Simulation summary

According to PET-OMat-S (machine-learned potential), PtPdGeSi (Pmn2₁, orthorhombic) has a heat of formation of -0.54 eV atom⁻¹. According to DFT (r2SCAN), a neutral Nb-on-W antisite in NbWS4 (P-6m2) (24-atom cell) (remark: doubtful) has a density of states within about 0.4 eV of the Fermi energy of 0.459 states/eV per atom. According to DFT-PBE, a free-standing 2D crystal of 3R-MoSSe (3L) (remark: doubtful) has an ionisation energy of 3.56 eV. At the DFT (LDA) level, the (001) facet of Ru₂GeSi (P2₁, monoclinic) (4.8 Å thin film) shows a workfunction of 4.81 eV. According to DFT (LDA), Mg substituting for Ag (next to 12 Ag) in LiAg7 (Fm-3m) (1 in 28) has a substitution energy E_sub of -0.86 eV. At the PBE+SOC level, the (100) facet of matlockite (PbFCl) (10.2 Å thin film) shows an ionisation energy of 6.45 eV. According to MACE-MPA-0 (machine-learned potential), HfZrTi4N6 (Pm) has a heat of formation of -1.74 eV atom⁻¹. According to DFT-PBE, ZrAlB₄ (Pmmm, orthorhombic) has a lattice parameter along the a axis of 3.112 angstrom, a unit cell dimension b of 3.422 angstrom and a lattice parameter c of 5.323 angstrom. At the DFT-PBE level, LiCo₃Fe₃Si₂Ge₂ (R3m, rhombohedral) shows a heat of formation of -0.29 eV atom⁻¹. In the lab, Te (P3121) shows a work function of 4.95 eV. At the DFT (r2SCAN) level, the (0001) surface of trigonal Te (P3121) (11.9 Å film) shows a workfunction of 5.54 eV. At the MACE-MPA-0 (machine-learned potential) level, Bi3Se2S (P-3m1) shows a V/N of 27.8 Å3/atom. At the DFT-PBE level, Zn₄Te₃S (P4̄3m, cubic) shows an excess enthalpy over a mechanical mixture of F4̄3m ZnTe and F4̄3m ZnS of 42.93 meV atom⁻¹. At the DFT-PBE level, a tin substitutional on aluminum (next to 3 Rh) in CoRhAl₆ (P6̄m2, hexagonal) (substitution level 1/24) shows a lattice parameter along the a axis of 4.262 angstrom, a lattice parameter c of 7.683 angstrom, a doped-site bond distance d_avg, averaged over the 3 nearest neighbours of 2.568 angstrom and a relative variation of the volume per atom of 1.934 %. According to DFT (r2SCAN), KAgSiO₃ (C2/c, monoclinic) has a heat of formation of -1.95 eV atom⁻¹. According to DFT-PBEsol, CuSn₄ (Ccce, orthorhombic) has a lattice parameter along the a axis of 6.283 angstrom, a unit cell dimension b of 11.80 angstrom, a lattice parameter c of 6.271 angstrom, a mass density of 7.694 g/cm^3, a nearest-neighbor distance averaged over all atoms of 2.752 angstrom and a minimum interatomic distance of 2.752 angstrom. According to DFT-PBE, a neutral sodium antisite on the lithium site in NaLiNb₂O₆ (R3, rhombohedral) (40-atom simulation cell, with respect to the elemental phases) (remark: doubtful: it includes the strain energy of another functional's geometry) has an energy of formation of 0.59 eV.